First-principles data

rhombohedral lanthanum zinc chromium oxide (La2ZnCrO6) in R-3, no. 148, (11-20)-oriented surface, 8.3 Å film / HSE06 hybrid DFT (remark: doubtful: it includes the strain energy of another functional's geometry) / surface formation energy: 0.88 J/m2
CsYCdBr6 in P312, (11-20) surface, 3.6 Å film / HSE06 hybrid DFT / calculated direct band gap: 4.809 eV
trigonal barium magnesium copper antimonide (Ba3Mg2Cu2Sb4) in P-3m1, no. 164, substitutional Bi impurity at the Sb site (4-fold site), 1 in 16 / DFT (PBEsol) / substitution energy E_sub: 0.41 eV
trigonal vanadium molybdenum carbide (VMoC) in P3m1, no. 156 / HSE12s / electronic DOS in a window of about ±0.4 eV centered on the Fermi energy: 0.406 states/eV per atom
(10-10)-oriented hexagonal intermetallic Hf3RhCo2Al3 surface in P-62m, no. 189, 17.8 Å film / r2SCAN meta-GGA / work function Φ: 4.01 eV
(100)-oriented tetragonal intermetallic Pd2ZnIn2 surface in P4/mbm, no. 127, 10.3 Å film / HSE06 hybrid DFT / calculated bandgap: 0.00 eV
(100)-oriented tetragonal intermetallic CaAg2Zn2 surface in I4/mmm, no. 139, 8.2 Å film / DFT (PBEsol) (remark: doubtful) / electronic DOS in a window of about ±0.2 eV centered on the Fermi energy: 0.461 states/eV per atom
monoclinic Ge5Se2Te3 in Cm, no. 8, neutral Ge vacancy defect (site 5 of 5), 30-atom cell, from the pure elements / r2SCAN meta-GGA / E_f: 0.28 eV
monoclinic BaAgSbSe3 in P21/m, no. 11 / r2SCAN meta-GGA / calculated bandgap: 0.98 eV
CuSO4, neutral Cu vacancy defect in a sheet, 24-atom cell / DFT (PBEsol) / CBM depth below vacuum: 7.28 eV
orthorhombic zirconium niobium carbide (ZrNb2C2) in Immm, no. 71 / BEEF-vdW (remark: doubtful: it includes the strain energy of another functional's geometry) / formation energy per atom: -0.69 eV/atom
(111)-oriented AuCu3-type YTl3 surface, 10.8 Å film / DFT (PBEsol) (remark: doubtful) / electronic DOS in a window of about ±0.2 eV centered on the Fermi energy: 0.629 states/eV per atom
MoO3 in P1 / LAK / calculated largest gap near EF: 2.251 eV / calculated E_LUMO − E_HOMO: 2.251 eV [experiment: MoO3 (orthorhombic alpha-MoO3, Pnma): band gap = 3.2 eV]
hexagonal intermetallic YAg6Al4 in P-6m2, no. 187, substitutional Au impurity at the Ag site (11-fold site), 1 in 18 / r2SCAN meta-GGA / electronic DOS in a window of about ±0.4 eV centered on the Fermi energy: 0.321 states/eV per atom
FeCo6Ge in P-6m2 / r2SCAN meta-GGA / electronic DOS in a window of about ±0.4 eV centered on the Fermi energy: 0.958 states/eV per atom / spin polarization ratio near the Fermi energy: -68.12 % / maximum site-projected spin moment: 2.923 Bohr magnetons
MoGeO2 in R-3m / r2SCAN meta-GGA / unit-cell parameter a: 2.802 Å / unit cell dimension c: 20.77 Å / volumetric mass density: 7.078 g/cc / average nearest-neighbour interatomic distance: 2.107 Å / shortest interatomic distance: 2.103 Å